Computed values

GeC (space group R3m, No. 160); HSE06; formation energy: 0.35 eV/atom
ZrO₂ (space group R3̄m, No. 166); HSE06+D3(BJ); calculated minimum direct energy gap: 5.727 eV; vs experiment: ZrO2 (monoclinic, P21/c): smallest direct gap 5.3 eV (electron energy loss spectroscopy)
Mn₂CaSb₂ (space group P3̄m1, No. 164), biaxial ε∥ = +2%, (0001) plane; GGA-PBEsol (remark: not the ground state); density of states within about 0.2 eV of the Fermi energy: 1.140 states/eV per atom; spin polarization near the Fermi level: -41.82 %; highest spin magnetic moment among all atomic sites: 3.019 μB; energy relative to the unstrained structure: 3.675 meV/atom; average in-plane stress (tensile positive): 1.150 GPa; vs experiment: unstrained Mn2CaSb2 (trigonal CaAl2Si2-type, P-3m1): ordered moment 2.8 μB (for Mn, neutron diffraction)
MgLi₂SiTe₄ (space group I4̄, No. 82); PET-OMat-S (machine-learned potential); volume per atom: 31.3 A^3/atom